How well do first-principles methods describe La7Pd17P12 (C2/m)?

Volume. Calculations give 17.84 Å³/atom with DFT-r2SCAN. Measurements give 17.54 Å³/atom (diffraction).